r²SCAN predicts that La₂CuIrO₆ in P2₁/c, monoclinic has a maximum local magnetic moment of 0.58 μ_B, a magnetization of 0.19 T, a modulus of the electron spin polarization P(E_F) of 100 % and an energy advantage of parallel spin alignment over the best alternative arrangement of 7 meV per magnetic atom. As measured, La2CuIrO6 (triclinic double perovskite, P-1) has an ordered moment of 0.69 μB (for Cu, 1.6 K, neutron powder diffraction). r²SCAN+U+rVV10 gives Cr₃O₈ in C2/m, monoclinic a maximum local magnetic moment of 1.63 μ_B, a magnetization of 0.00 T and an energy advantage of parallel spin alignment over the best alternative arrangement of -2 meV per magnetic atom.